{"compound": "ruthenium selenide RuSe2", "space_group": "#12", "system": "two-dimensional crystal, 1 layer", "method": "r2SCAN+D3(BJ)", "calculated lowest direct bandgap [eV]": 0.680}
{"compound": "TiAl2 intermetallic", "space_group": "#65", "system": "Si dopant on an Al site (site 1 of 3), 1 in 24", "method": "BLYP", "remark": "doubtful: it includes the strain energy of another functional's geometry", "substitution energy [eV]": 0.4}
{"compound": "magnesium sulfide MgS", "space_group": "#136", "method": "PET-OMat-S (machine-learned potential)", "atomic volume [A^3/atom]": 24, "observed": "MgS (Fm-3m): volume = 17.61 Å³/atom (diffraction)"}
{"compound": "V3Cu", "space_group": "Cmmm", "system": "(010) surface, 3.9 Å film", "method": "HISS", "remark": "doubtful: it includes the strain energy of another functional's geometry", "γ_surf [J m⁻²]": 2.4}
{"compound": "L12 Al3Ti", "space_group": "#221", "method": "DFT-LDA", "density of states N(E) averaged over approximately E_F ± 0.4 eV [states/eV per atom]": 0.563}
{"compound": "sodium gallium arsenide NaGaAs", "space_group": "#12", "system": "(001) slab, 21.3 Å film", "method": "HSE06 hybrid DFT", "γ_surf [J m⁻²]": 0.2}
{"compound": "CsCuS", "space_group": "Cmcm", "system": "neutral Cu vacancy, 36-atom cell", "method": "r2SCAN meta-GGA", "maximum displacement of a host atom from its unrelaxed position [Å]": 0.281}
{"compound": "B19 AuTi", "system": "(100) slab, 9.2 Å film", "method": "HSE12s", "remark": "doubtful: the cells may be in different spin or electronic states, so their differences needn't come from the stated change", "density of states N(E) averaged over approximately E_F ± 0.2 eV [states/eV per atom]": 0.591, "spin polarisation in the vicinity of the Fermi level [%]": 15.09, "maximum local spin moment [Bohr magnetons]": 1.652}
{"compound": "rubidium actinium lanthanum sulfide Rb2AcLaS4", "space_group": "#10", "system": "Cl dopant on a S site (next to 2 Ac, 1 La and 3 Rb), 1 in 16", "method": "r2SCAN meta-GGA", "unit cell dimension a [Å]": 7.591, "lattice parameter b [Å]": 4.375, "c-axis lattice parameter [Å]": 8.075, "average distance from the dopant site to its 6 nearest neighbors [Å]": 3.266, "lattice volume change on a per-atom basis [%]": -0.498}
{"compound": "hafnium nickel telluride Hf6NiTe2", "space_group": "#157", "system": "P dopant on a Te site, 1 in 6", "method": "HSEsol", "density of states N(E) averaged over approximately E_F ± 0.4 eV [states/eV per atom]": 0.448}
{"compound": "AsGa2In5P6", "space_group": "#160", "system": "neutral P interstitial, 42-atom cell", "method": "DFT-LDA", "calculated HOMO-LUMO energy gap ΔE_HL [eV]": 0.000}
{"compound": "Sc12TiAl3", "space_group": "P4/mmm", "system": "La substituting for Sc (site 1 of 5), 1 in 24", "method": "DFT (PBEsol)", "density of states N(E) averaged over approximately E_F ± 0.4 eV [states/eV per atom]": 1.274}
{"compound": "Zr2N2O", "space_group": "Immm", "system": "under +3% of biaxial strain in the (100) plane (on the ordered crystal's own axes)", "method": "DFT (PBEsol)", "unit cell dimension a [Å]": 3.831, "lattice parameter b [Å]": 4.112, "c-axis lattice parameter [Å]": 11.35}
{"compound": "lithium tantalum bismuth oxide Li6TaBiO8", "space_group": "#42", "method": "MACE-MPA-0 (machine-learned potential)", "heat of formation [eV per atom]": -2.1}
{"compound": "Mn4Co5Ga", "space_group": "P4/mmm", "system": "Fe substituting for Co (next to 6 Co and 8 Mn), 1 in 20", "method": "r2SCAN+rVV10", "density of states N(E) averaged over approximately E_F ± 0.4 eV [states/eV per atom]": 0.784, "spin polarisation in the vicinity of the Fermi level [%]": 36.12, "total magnetic moment per cell [Bohr magnetons]": 71.02, "maximum local spin moment [Bohr magnetons]": 3.155}
{"compound": "Hf5Si3", "space_group": "P63/mcm", "system": "Be substituting for Si, 1 in 12", "method": "DFT (PBEsol)", "density of states N(E) averaged over approximately E_F ± 0.4 eV [states/eV per atom]": 0.481}
{"compound": "Ca2ZnO3", "space_group": "Immm", "system": "(100) surface, 9.7 Å film", "method": "r2SCAN+D3(BJ)-ATM", "calculated lowest direct bandgap [eV]": 1.999}
{"compound": "B2CuO5Ra", "space_group": "#5", "system": "Al dopant on a Cu site, 12.5% Al", "method": "DFT (PBEsol)", "total magnetic moment per cell [Bohr magnetons]": 6, "maximum local spin moment [Bohr magnetons]": 0.563}
{"compound": "TaFePt2 intermetallic", "space_group": "#139", "system": "(100) slab, 7.7 Å film", "method": "r2SCAN meta-GGA", "density of states N(E) averaged over approximately E_F ± 0.2 eV [states/eV per atom]": 0.852, "spin polarisation in the vicinity of the Fermi level [%]": -18.68, "maximum local spin moment [Bohr magnetons]": 3.238}
{"compound": "BiCa2O6P", "space_group": "#36", "method": "DFT (PBEsol)", "mean clamped-ion dielectric constant": 3.662, "n_∞ (orientational average)": 1.914}
{"compound": "hafnium vanadium tungsten nitride HfV2WN2", "space_group": "#99", "system": "(110) slab, 4.3 Å film", "method": "r2SCAN meta-GGA", "density of states N(E) averaged over approximately E_F ± 0.2 eV [states/eV per atom]": 0.887}
{"compound": "FeCoNi3 intermetallic", "space_group": "#107", "system": "(100) slab, 4.9 Å film", "method": "r2SCAN meta-GGA", "density of states N(E) averaged over approximately E_F ± 0.2 eV [states/eV per atom]": 0.905, "spin polarisation in the vicinity of the Fermi level [%]": -66.28, "maximum local spin moment [Bohr magnetons]": 3.198}
{"compound": "Sr8S2Te5Se", "space_group": "Immm", "method": "MACE-MPA-0+D3(BJ) (machine-learned potential)", "Hill shear modulus [GPa]": 25.37, "E_VRH [GPa]": 62.77, "highest phonon frequency at q = 0 for the cell used in the calculation [cm-1]": 168.9, "energy of mixing ΔE_mix (reference states: Sr4SSe3 and Sr4STe3, both in space group Cmmm) [meV atom⁻¹]": 21.30, "Poisson's ratio (Hill)": 0.237, "speed of sound (longitudinal, polycrystalline) [km/s]": 3.985}
{"compound": "aluminum bismuth sulfide AlBiS2", "space_group": "#13", "system": "(001) slab, 11.8 Å film", "method": "rev-vdW-DF2", "remark": "doubtful: it includes the strain energy of another functional's geometry", "γ_surf [J m⁻²]": 0.5}